According to PBEsol, LuIrF6 (R-3) has a calculated band gap of 2.2 eV.

According to PET-OMat-S (machine-learned potential), monoclinic NbAs2 (C2/m, #12) (+3% biaxial strain parallel to (100)) (remark: without LO-TO splitting) has a maximum zone-center phonon frequency (no LO-TO splitting) of 247 cm⁻¹. Experimentally, unstrained NbAs2 (monoclinic, C2/m) has a highest zone-centre phonon of 300 cm⁻¹ (single crystal, 10 K, polarized Raman scattering).

According to AM05, rhombohedral Ti2CoIr3 (R-3m, #166) has a volume of 14 Å3/atom.

According to PBEsol, monoclinic Rb2CaThSe4 (P2/m, #10) has a static relative permittivity of 11.

At the r2SCAN level, tetragonal TiAuAl (I4mm, #107) shows a phonon-limited in-plane resistivity ρ_ab at room temperature of 18.86 μΩ·cm, a ρ_ph(300 K) along c of 18.72 μΩ·cm, an electron-phonon mass enhancement parameter λ of 0.352 and an electron mean free path λ (300 K) of 8.417 nm.

According to HSE06, tetragonal Ag2WS4 (I-42m, #121) (+3% [100] uniaxial strain) has a calculated lowest direct bandgap of 2.435 eV.

At the TM level, Pd3PtS4 (Fmmm) shows a volume of 18 Å3/atom.

According to r2SCAN, C15 LaIr2 has an electronic DOS in a window of about ±0.2 eV centered on the Fermi energy of 0.501 states/eV per atom.

According to LDA, orthorhombic Cs2PtSSe (Imm2, #44) has a calculated band gap of 1.0 eV.

According to PBEsol, NiAs-type ScTe (P6_3/mmc, #194) (-1.5% [11-20] uniaxial strain) (remark: without LO-TO splitting) has a maximum zone-center phonon frequency (no LO-TO splitting) of 231 cm⁻¹.

According to RPA@r²SCAN, cubic LiScNiSi (F-43m, #216) (remark: doubtful: it includes the strain energy of another functional's geometry) has an enthalpy of formation of -0.6 eV atom⁻¹.

At the PBEsol level, orthorhombic MgZn3S2Se2 (Fmm2, #42) shows an enthalpy of formation of -0.9 eV atom⁻¹.